Within PW91, orthorhombic AlWTi in Fmm2 (uniaxial strain ∥ [010]: -0.8%) is found to have an electronic DOS in a window of about ±0.2 eV centered on the Fermi energy of 0.842 states/eV per atom, a strain-induced change in total energy of 0.801 meV atom⁻¹ and an axial stress under uniaxial loading (tensile positive) of -1.812 GPa.
Within r2SCAN meta-GGA, monoclinic SnSi5C6 in C2 ((100)-plane biaxial strain: +2.4%, cell clamped out of plane) (remark: doubtful) is found to have an effective mass of electrons of 0.30 m₀.
gray selenium (Se) (under biaxial strain of +0.5% in the (0001) plane) was studied in PBE+D3(BJ), where its cell parameter a equals 4.082 Å, its c equals 5.119 Å, its calculated density equals 5.324 g/cc, its average nearest-neighbor distance equals 2.442 Å, its minimum first-shell distance around Se equals 2.442 Å and its maximum distance from Se to its first-shell neighbors equals 2.442 Å. Measurements on unstrained Se (metallic, P3121) find a density of 4.79 g/cm³ (298 K). Measurements on unstrained Se (γ, hexagonal, P3121) find a = 4.36 Å.
monoclinic TiGe2O6 in C2 was studied in DFT (PBEsol), where its wavenumber of the lowest-lying optical phonon at the Brillouin zone centre (negative if imaginary) equals 89.06 cm⁻¹ and its average ε∞ equals 3.264.
tetragonal Sb2S2Te in I4/mmm was studied in TPSS (remark: doubtful), where its electronic DOS in a window of about ±0.2 eV centered on the Fermi energy equals 0.133 states/eV per atom.
rhombohedral Al3YO6 in R3 (uniaxial strain ∥ [0001]: -3.6%) was studied in DFT-LDA, where its strain-induced change in total energy equals 11.51 meV atom⁻¹ and its axial stress under uniaxial loading (tensile positive) equals -11.06 GPa.
SnGe4S4Se in R3m was studied in DFT-LDA, where its volume equals 20.2 Å^3/atom.
Within AM05, lonsdaleite Ge (uniaxial strain ∥ [11-20]: +0.8%) is found to have a volume of 23.3 Å^3/atom. Experiment gives unstrained Ge (Fd-3m) a volume of 22.63 Å³/atom (diffraction).
Within PET-MAD-S 1.6 (machine-learned potential), tetragonal GeHgSTe in P4/mmm is found to have a wavenumber of the lowest-lying optical phonon at the Brillouin zone centre (negative if imaginary) of -216.0 cm⁻¹.
rock-salt SnC was studied in PET-MAD-S 1.6 (machine-learned potential) (remark: doubtful: it includes the strain energy of another functional's geometry), where its enthalpy of formation equals 1.25 eV atom⁻¹.
PbSrZrSnO6 in P4/mmm was studied in DFT (PBEsol), where its calculated density equals 7.211 g/cc, its average nearest-neighbor distance equals 2.211 Å, its cell parameter a equals 4.113 Å, its c equals 16.36 Å and its mean Pb-site bond distance (CN = 12) equals 2.924 Å.
Within DFT (PBEsol), monoclinic FeAuTe2 in Cm (uniaxial strain ∥ [100]: +3%) is found to have a volume of 27.0 Å^3/atom.
Within r2SCAN+rVV10, NaLuTi2O6 in Amm2 (at 2.5 GPa) (remark: doubtful: the k-points may have missed a band edge, or a crossing of bands) is found to have an effective mass of electrons of 1.69 m₀.
Cd2HgSeTe2 in P3m1 (+1.5% biaxial strain in the (0001) plane) was studied in PBEsol0, where its computed Eg^dir equals 1.002 eV.
Within PET-OMat-S (machine-learned potential), Pb2SSe in R-3m (at 4.5 GPa) (remark: without LO-TO splitting) is found to have a maximum zone-center phonon frequency (no LO-TO splitting) of 202 cm⁻¹.
trigonal AgCo in P3m1 (treated as non-magnetic) was studied in DFT (PBEsol), where its volume equals 13.4 Å^3/atom.
rhombohedral SnSi4C5 in R3m (under biaxial strain of -0.75% in the (10-10) plane) was studied in GFN1-xTB (tight binding), where its volume equals 11.5 Å^3/atom.
Within DFT-LDA, tetragonal LiCu2Ni in P4/mmm is found to have a volume of 10.5 Å^3/atom.
Al3Sn in C2/m was studied in DFT (PBE), where its density of states at the Fermi level equals 0.436 states/eV per atom and its average Fermi velocity equals 11.20 10⁵ m/s.
Within DFT (PBE), filled skutterudite Fe4LaSb12 (remark: doubtful: the smearing may have much effect on the result) is found to have a maximum local spin moment of 0.146 Bohr magnetons.
orthorhombic Sn2Mn5Ti in Amm2 was studied in DFT (PBE) (remark: doubtful), where its maximum distance from Ti to its first-shell neighbors equals 2.998 Å.
hexagonal Na3Bi in P63/mmc was studied in PBE0, where its computed Eg^dir equals 0.853 eV. Measurements on Na3Bi (bilayer (two triple layers), (001) oriented, P63/mmc) find a band gap of 0.41 eV (few layers, film, 2 layers, 5 K, scanning tunnelling spectroscopy).
orthorhombic Ni7Co2Fe2Mn in Pmmm was studied in MEAM (force field), where its volume equals 11.3 Å^3/atom.
trigonal Ag3KO2 in P-3m1 was studied in MACE-MPA-0 (machine-learned potential) (remark: without LO-TO splitting), where its maximum zone-center phonon frequency (no LO-TO splitting) equals 508 cm⁻¹.